Calculated properties

Formula, Space group, Theory, Remark, Result, expt.
BaZrSe3, Cmc21, r²SCAN+rVV10, -, magnetic moment per atom 0.00 μB/atom, -
GeS, P63mc, r2SCAN, -, static dielectric constant κ 7.7, GeS (Pnma): static permittivity = 25.1 (along c)
NaAlSi, P4/nmm, r²SCAN+rVV10, -, formation energy per atom -0.14 eV per atom, -
Ba2ZnO2Te, P4/mmm, "r²SCAN, averaged at 300 K", -, direction-averaged hole mass 0.68 mₑ, -
TlSO3Cl, P-3m1, r2SCAN, -, volume 25.7 Å³ per atom, -
Cu2Al3, P-3m1, "r²SCAN, from the optical spectrum", -, Drude plasma frequency 6.19 eV, -
Th2PtSi3, Imm2, PBEsol, -, λ × mean-squared phonon energy 152 meV²; logarithmically averaged phonon energy ħω_log 14.8 meV, -
LiPtBi, F-43m, PBEsol, -, ρ_calc 10.90 g/cc; DOS at the Fermi level 0.48 per eV per atom, -
shcherbinaite (V2O5), -, DD-r²SCANH, -, theoretical band-gap energy 3.73 eV, "optical gap = 2.2 eV (orthorhombic, single crystal, optical absorption edge)"
MgGeO3, R-3c, "a calculation of effective masses (r²SCAN on HSE06's structure, without spin-orbit coupling)", -, hole effective mass in the lightest direction 0.87 mₑ; effective hole mass m_h* along the direction of largest mass 4.87 mₑ; vertical energy spacing from the valence band edge to the next band below 0.16 eV; minimum interband spacing to the next-higher band over near-edge electron states 3.79 eV; smallest energy separation to the next band among states near the valence band maximum 0.01 eV, -
CaIn2P2, P63/mmc, HSE06, -, theoretical band-gap energy 1.15 eV, -
NaVSb2, P-6m2, r²SCAN+rVV10, -, volume 23.8 Å³ per atom, -
ThRhH6, R-3m, PBEsol, -, ρ_calc 8.59 g/cc; DOS at the Fermi level 0.23 per eV per atom, -
ScRh3B2, P6/mmm, r²SCAN+rVV10, the magnetic order is undecided, maximum magnetic moment on an individual atom 0.23 μ_B; magnetic polarization J 0.00 T; magnitude of the spin polarisation of the Fermi-level density of states 0.0 %; energy by which FM order is favored over the best competing order -1 meV per magnetic atom, -
NiAlSi2P4, I-42m, r2SCAN, -, volume 17.9 Å³ per atom, -
B3C2N2F3, Amm2, HSE06, -, theoretical direct gap E_g^dir 1.77 eV, -
PdCuZn2, Fm-3m, r2SCAN, -, flat-surface solar absorptance 16 %; plasmonic figure of merit −ε′/ε″ at 633 nm 8.90; R(633 nm) 95 %; visible light transmission (VLT) at 10 nm film thickness 63 %, -
KNaSn2O3, P1, PBEsol, -, formation energy per atom -1.44 eV per atom, -
La3PdN, Pnma, r2SCAN, -, formation energy per atom -0.97 eV per atom, -
YbNiPF, P4/nmm, PBEsol, -, f → unoccupied band transition energy within Hubbard-I 0.3 eV, -
LiTi2TaS6, P-3m1, r²SCAN+rVV10, -, theoretical band-gap energy 0.00 eV, -
Sn12As2P7, P-3m1, r2SCAN, -, magnetic moment per atom 0.00 μB/atom, -
NaReO4, I41/amd, r2SCAN, -, formation energy per atom -1.96 eV per atom, "NaReO4 (I41/a): formation enthalpy = -1042 kJ/mol, or -1.8 eV/atom (298.15 K)"
Rb2AuNbS4, P21/m, "an optimally tuned hybrid (PBE-based, with a spin-orbit correction)", -, min. direct gap minus E_g (optimally tuned hybrid DFT) 0.09 eV, -
Y8Ru4N3, P4/mmm, r²SCAN+rVV10, -, largest plasma energy ħω_p along any direction 4.86 eV; largest minus smallest principal plasma frequency 3.84 eV, -
Ta3Te2, Cmme, "r²SCAN+rVV10, from the Fermi surface", -, mean free-carrier plasma frequency ω_pl 1.15 eV, -
rhombohedral ZnIn2S4, -, an optimally tuned hybrid (PBE-based), -, optimally tuned short-range exact-exchange fraction 32.5 %; mean-square spread of the Wannier orbital chosen for optimal tuning 2.28 Å², -
BaBrO2(ClO2), Cm, r2SCAN, -, ρ_calc 4.20 g/cc; formation energy with respect to competing phases 339 meV/atom; cohesion energy 3.16 eV per atom, -
TlScBr2F2, P4/mmm, r2SCAN, -, volume 24.8 Å³ per atom, -
KI3Cl2, P21/m, HSE06, -, theoretical direct gap E_g^dir 2.83 eV, -
alpha-NaOH, Cmcm, "G₀W₀@r²SCAN, before the exciton", -, theoretical G0W0 band gap without excitonic effects 6.88 eV, -
Ca2CdP2, Cmc21, r2SCAN, -, ε_inf 8.32; lowest optical phonon frequency at Γ 84 cm^-1; wavenumber of the highest vibrational mode at the Brillouin zone center with TO–LO splitting 341 cm^-1; mean infrared-active phonon frequency 184 cm^-1, -